DFT results

When Ta₂CuAl [I4/mmm] is calculated with DFT-PBEsol, the min. optical phonon freq. at Γ (imag. as negative) is 110.4 cm-1.

When HgIn₄As₄O [R3m] is calculated with SevenNet-l3i5+D3(BJ) (machine-learned potential), the volume per atom is 26.4 A^3/atom.

When Sc₂Se₃ [R3̄m] is calculated with optPBE-vdW, the min. optical phonon freq. at Γ (imag. as negative) is 61.25 cm-1.

We ran DFT-r2SCAN on Zn₃InAlSe₅S [R3] and found that its orientationally averaged electronic relative permittivity εr,∞ is 6.081 and its long-wavelength index of refraction (isotropic average) is 2.466.

When GaAlAsSb [Pmc2₁] (biaxial ε∥ = +1%, (100) plane) is calculated with DFT-r2SCAN, the min. optical phonon freq. at Γ (imag. as negative) is 55.19 cm-1.

We ran DD-r2SCANH on CaMgTl₂BrCl₅ [P1] (under 1 GPa pressure) and found that its calculated direct gap Eg,dir is 5.695 eV.

We ran DFT-r2SCAN on Cs₂HfCl₄Br₂ [C2/m] (biaxial ε∥ = +2%, (100) plane) and found that its calculated direct gap Eg,dir is 4.194 eV.

We ran SOGGA on SrCuGe₃ [I4mm] and found that its min. optical phonon freq. at Γ (imag. as negative) is 97.97 cm-1.

We ran DFT-r2SCAN on Na₃PS₄ [Pmn2₁] (remark: without LO-TO splitting) and found that its highest-frequency Γ mode without LO–TO splitting is 560 cm-1. Measurements on Na3PS4 (P-421c) find a highest zone-centre phonon of 570 cm⁻¹ (powder, 100 K, Raman).

We ran WC on ordered MgS₀.₅Te₀.₅ [R3m] and found that its calculated E_gap is 1.36 eV.

We ran DFT-PBEsol on Y₂PtAl₃ [R3̄m] and found that its volume per atom is 18.9 A^3/atom.

We ran DFT-HSE06 on Li2ScTlS2Se2 [P1] and found that its Γ-point frequency of the computational cell's topmost phonon branch is 349.6 cm-1 and its ΔH_mix relative to LiTlSSe (Cc) and LiScSSe (Cc) is 6.943 meV atom⁻¹.

We ran DFT-PBEsol on Mn2VO4 [C2/m] (on the lattice of Zn2VO4) and found that its net spin moment is 1.57 μB/atom.

When ordered GaSb₀.₅As₀.₅ [P3m1] (superlattice period 3 + 3) is calculated with PET-OMat-S (machine-learned potential), the orientation-averaged phonon thermal conductivity at 300 K is 12.08 W/(m·K), the lattice thermal conductivity perpendicular to the c axis at 300 K is 13.55 W/(m·K), the lattice contribution to the c-axis thermal conductivity at 300 K is 9.136 W/(m·K) and the mean κ_lat of the monoisotopic crystal at T = 300 K is 12.26 W/(m·K).

We ran DFT-PBEsol on ordered MoSi₀.₇₅Ge₀.₂₅ [C2/m] (remark: doubtful: it relaxed to a cell whose proportions differ from the given one's by over 8%) and found that its min. optical phonon freq. at Γ (imag. as negative) is 115.0 cm-1.

When AsSeCl [P3m1] is calculated with HSE06+D3 (remark: without LO-TO splitting), the highest-frequency Γ mode without LO–TO splitting is 290 cm-1.